{"compound": "TaV₂N₃", "space_group": "Cm", "method": "GGA-PBEsol", "ΔEf [eV atom⁻¹]": -1.35}
{"compound": "Pt₃TeSe₅", "space_group": "P31m", "method": "r2SCAN+rVV10", "remark": "doubtful: it includes the strain energy of another functional's geometry", "ΔEf [eV atom⁻¹]": -0.43}
{"compound": "Fe₂Co₃PtNi₆", "space_group": "Pm", "method": "SevenNet-0 (machine-learned potential)", "volume per atom [Å³/atom]": 11.3}
{"compound": "ordered TiSi₀.₇₅Ge₀.₂₅", "space_group": "Cmmm", "system": "[010]–[001] shear strain: +3.6%", "method": "LDA", "calculated band-gap energy [eV]": 0.00}
{"compound": "YF3", "space_group": "Pm-3m", "system": "started as R32", "method": "GGA-PBEsol", "static dielectric constant": 6.3, "lab value": "YF3 (Pnma): static permittivity 9.723 (along b, 295 K, polarized infrared reflectance)"}
{"compound": "Cs₃LuH₃Br₃", "space_group": "R3m", "system": "under an applied pressure of 1 GPa", "method": "GGA-PBEsol", "mass density [g/cm3]": 4.639, "⟨dNN⟩ [angstrom]": 2.566, "avg. 1NN shell distance (H site) [angstrom]": 2.044}
{"compound": "stannic oxide (SnO₂)", "space_group": "P4₂/mnm", "system": "at the lattice parameters of RuO₂", "method": "r²SCAN", "remark": "without LO-TO splitting", "highest phonon wavenumber at q = 0 (without LO–TO splitting) [cm⁻¹]": 965, "lab value": "unstrained SnO2 (P42/mnm): highest zone-centre phonon 781 cm⁻¹ (Raman)"}
{"compound": "ordered Ta₀.₅Nb₀.₅Al₅", "space_group": "P312", "system": "+2.25% biaxial strain in (0001), no Poisson relaxation", "method": "r²SCAN", "remark": "doubtful", "electronic density of states near the Fermi level (within about 0.4 eV) [states/eV per atom]": 0.446}